Simulation summary

* RbBrF$_{6}$ in R$\bar{3}$m: r²SCAN volume per atom 16.2 Å^3/atom
* Ga$_{2}$TiF$_{8}$ in C2/m, substitutional Ge impurity at the Ga site, sublattice concentration 1/6: r²SCAN+rVV10 ΔE$_{sub}$ 1.52 eV
* ZnPSeS$_{2}$, neutral Se antisite on the S site in a sheet, 30 atoms per supercell: HISS EA 3.26 eV
* AuZr$_{8}$ in I4/mmm, (101) facet, d$_{slab}$ = 11.6 Å: HSE06 vacuum work function 3.48 eV
* AuAgIn in P4/nmm, (001) surface, 8.7 Å film: LDA (remark: doubtful) vacuum work function 4.75 eV
* SnNi$_{2}$Sb in Pbcm, (100) facet, d$_{slab}$ = 7.9 Å: LDA density of states within about 0.2 eV of the Fermi energy 0.707 states/eV per atom
* AgZrSc$_{4}$ in P4/mmm, (110) facet, d$_{slab}$ = 9.0 Å: SG4 density of states within about 0.2 eV of the Fermi energy 1.724 states/eV per atom
* ZnIr$_{2}$Y$_{3}$Mg$_{3}$ in P31m, neutral Y-site vacancy, 27 atoms per supercell: HSE06 density of states within about 0.4 eV of the Fermi energy 0.517 states/eV per atom
* Au2Cu in I4/mmm, (001) surface, 11.4 Å film: HSEsol+SOC (remark: doubtful: the k-mesh, or the interpolation on it, may be too coarse) vacuum work function 5.14 eV
* Zr$_{6}$GeSb$_{2}$ in P$\bar{6}$2m, (10$\bar{1}$0) facet, d$_{slab}$ = 6.5 Å: HSE06 theoretical E$_{gap}$ 0.00 eV
* ordered BaGa$_{0.5}$Al$_{0.5}$ in R3m, substitutional Cu impurity at the Ga site, sublattice concentration 1/7: GGA-PBEsol density of states within about 0.4 eV of the Fermi energy 0.994 states/eV per atom
* ordered InAs$_{0.6}$Sb$_{0.4}$ in C2/m, neutral H interstitial, 30 atoms per supercell: r²SCAN density of states within about 0.4 eV of the Fermi energy 0.449 states/eV per atom
* Pt$_{2}$IrMo$_{3}$ in P2/m: r²SCAN+SOC (remark: doubtful: it includes the strain energy of another functional's geometry) E$_{f}$ -0.36 eV per atom
* PtTe in R-3m, Ir substituting for Pt, 1 in 14: r²SCAN+rVV10 lattice constant a 3.958 Å, c 20.25 Å, mean dopant–neighbour distance over the 6 closest atoms 2.643 Å, change in cell volume per atom -0.180 %
* GaZnPdRh in P4mm, (110) facet, d$_{slab}$ = 12.9 Å: SevenNet-l3i5 (machine-learned potential) γ$_{surf}$ 1.12 J m⁻²
* Ge$_{7}$S$_{2}$Se$_{4}$Te in Cm, neutral Te antisite on the S site (site 1 of 2), 42 atoms per supercell: r²SCAN theoretical max. energy gap near E$_{F}$ 0.256 eV, theoretical energy separation between the highest filled and lowest empty states 0.256 eV
* Cu3Au-type SnPt$_{3}$, substitutional Ca impurity at the Sn site, sublattice concentration 1/8: GGA-PBEsol density of states within about 0.4 eV of the Fermi energy 0.418 states/eV per atom
* Zr4AuGa in P4/mcc, neutral Ga interstitial, 24-atom cell, from the pure elements: r²SCAN+SOC E$_{form}$ 1.42 eV
* YPSe4 in P-1, sheet, 2 layers: r²SCAN+D3(BJ) (remark: doubtful) directional harmonic mean hole mass ⟨1/m$_{h}$*⟩⁻¹ 1.758 mₑ
* NbHf$_{2}$TiO$_{8}$ in Pmm2, neutral O-site vacancy (site 6 of 8), 24 atoms per supercell: r²SCAN density of states within about 0.4 eV of the Fermi energy 0.229 states/eV per atom
* RhCo3Al4 in P4/mmm, neutral H interstitial, 32-atom cell: r²SCAN (remark: doubtful: the run may have ended in a false, metastable or unconverged electronic or spin state) density of states within about 0.4 eV of the Fermi energy 0.279 states/eV per atom, spin polarization near E$_{F}$ 35.43 %, total magnetization of the cell 2.953 Bohr magnetons, maximum local spin moment 0.636 Bohr magnetons
* ScPd9Ag2 in P4/mmm, neutral Sc-on-Pd antisite (site 3 of 4), 24-atom cell, from the pure elements: GGA-PBEsol E$_{form}$ -2.62 eV
* WTi2VC4 in C2/m, (010) surface, 6.0 Å film: GGA-PBEsol vacuum work function 4.22 eV
* ScPdCu2Ni2 in Imm2: PET-OMat-S (machine-learned potential) E$_{f}$ -0.37 eV per atom
* Ti$_{3}$Nb$_{2}$C$_{5}$ in C2/m: r²SCAN+SOC E$_{f}$ -0.94 eV per atom
* AlGaMg$_{3}$N$_{4}$ in Cc, substitutional In impurity at the Al site, sublattice concentration 1/4: r²SCAN+rVV10 theoretical max. energy gap near E$_{F}$ 2.220 eV, theoretical energy separation between the highest filled and lowest empty states 2.220 eV
* ordered MgAl$_{1.5}$Ga$_{0.5}$O$_{4}$ in R$\bar{3}$m: QSGW theoretical E$_{gap}$ 8.50 eV
* Cr$_{3}$Ti$_{5}$N$_{8}$ in P4mm, substitutional C impurity at the N site (site 7 of 8), with 12.5% carbon: LDA density of states within about 0.4 eV of the Fermi energy 0.585 states/eV per atom, spin polarization near E$_{F}$ 9.97 %, total magnetization of the cell 4.213 Bohr magnetons, maximum local spin moment 1.912 Bohr magnetons
* Co$_{2}$C in Pnnm: HISS volume per atom 8.5 Å^3/atom [experimental value: volume 9.38 Å³/atom (diffraction)]
* TiFeAs in P-62m: LDA density of states within about 0.4 eV of the Fermi energy 0.835 states/eV per atom
* ordered Sr$_{0.5}$Ca$_{0.5}$Ni$_{2}$F$_{6}$ in C2/m: r²SCAN (remark: doubtful) electron effective mass m* 6.38 mₑ
* MgRhPdGa in F-43m, neutral Mg vacancy, 32-atom cell, from the pure elements: mBEEF (remark: doubtful: it includes the strain energy of another functional's geometry) E$_{form}$ 1.86 eV